First-principles data

terbium iron boride (TbFe2B2) (I4/mmm, tetragonal) / DFT (r2SCAN) (remark: 4f moments left out; the magnetic order is undecided) / max. atomic moment: 1.69 μB / spontaneous magnetization: 0.57 T / magnitude of the spin polarisation P at the Fermi energy: 14 % / lowest energy among non-FM spin configurations, referenced to FM: 1 meV per magnetic atom
yttrium magnesium hydride (Y3MgH8) (Pm-3m, cubic) / DFT (r2SCAN) / max. atomic moment: 0.05 μB / spontaneous magnetization: 0.07 T / magnitude of the spin polarisation P at the Fermi energy: 14 %
iridium oxide (I4/m, tetragonal) / DFT (r2SCAN) / max. atomic moment: 0.27 μB / spontaneous magnetization: 0.00 T / magnitude of the spin polarisation P at the Fermi energy: 0.0 % / lowest energy among non-FM spin configurations, referenced to FM: -6 meV per magnetic atom
yttrium zirconium antimonide (YZrSb) (I4/mmm, tetragonal) / r2SCAN+rVV10 (remark: the magnetic order is undecided) / max. atomic moment: 0.08 μB / spontaneous magnetization: 0.05 T / magnitude of the spin polarisation P at the Fermi energy: 20 % / lowest energy among non-FM spin configurations, referenced to FM: 1 meV per magnetic atom
cerium beryllium silicide (Ce2BeSi3) (P-6m2, hexagonal) / DFT-PBE / max. atomic moment: 0.42 μB / spontaneous magnetization: 0.00 T / magnitude of the spin polarisation P at the Fermi energy: 0.0 % / lowest energy among non-FM spin configurations, referenced to FM: -1 meV per magnetic atom
calcium magnesium nitride (Ca4Mg2N3) (P-3m1, trigonal) / DFT (r2SCAN) / max. atomic moment: 0.05 μB / spontaneous magnetization: 0.00 T / magnitude of the spin polarisation P at the Fermi energy: 0.0 % / lowest energy among non-FM spin configurations, referenced to FM: -15 meV per magnetic atom
B1 chromium nitride / DFT (r2SCAN) / max. atomic moment: 2.33 μB / spontaneous magnetization: 0.00 T / lowest energy among non-FM spin configurations, referenced to FM: -249 meV per magnetic atom [experiment: ordered moment 2.4 μB (for Cr, in the orthorhombic phase below the Néel point, by neutron diffraction)]
yttrium cobalt nickel phosphide (YCoNiP2) (I-4m2, tetragonal) / DFT (r2SCAN) / max. atomic moment: 1.09 μB / spontaneous magnetization: 0.00 T / magnitude of the spin polarisation P at the Fermi energy: 0.0 % / lowest energy among non-FM spin configurations, referenced to FM: -56 meV per magnetic atom
B2 CoBe / DFT-PBEsol / max. atomic moment: 0.38 μB / spontaneous magnetization: 0.25 T / magnitude of the spin polarisation P at the Fermi energy: 57 % / lowest energy among non-FM spin configurations, referenced to FM: 8 meV per magnetic atom
Mg3Ti5C2O4 (R-3m) / DFT (r2SCAN) (remark: the magnetic order is undecided) / max. atomic moment: 0.33 μB / lowest energy among non-FM spin configurations, referenced to FM: -2 meV per magnetic atom
intermetallic LaLuHg2 (P4/mmm, tetragonal) / DFT-PBE / max. atomic moment: 0.20 μB / spontaneous magnetization: 0.00 T / magnitude of the spin polarisation P at the Fermi energy: 0.0 % / lowest energy among non-FM spin configurations, referenced to FM: -2 meV per magnetic atom
calcium thallium hydride (Ca3TlH4) (P4/mmm, tetragonal) / DFT (r2SCAN) / max. atomic moment: 0.20 μB / spontaneous magnetization: 0.06 T / magnitude of the spin polarisation P at the Fermi energy: 53 % / lowest energy among non-FM spin configurations, referenced to FM: 1 meV per magnetic atom